orthorhombic PbPtSe (Pca21) by PET-MAD-S 1.6 (machine-learned potential) → average volume per atom 22.3 Å³ per atom
C15 Co2Ti (Fd-3m) by MS1 → average volume per atom 11.8 Å³ per atom [measured: volume = 12.55 Å³/atom (diffraction)]
In2CO (P-4m2) by PET-OMat-S (machine-learned potential) → average volume per atom 16.8 Å³ per atom
trigonal SrSiSO6 (P312) by r2SCAN → average volume per atom 11.1 Å³ per atom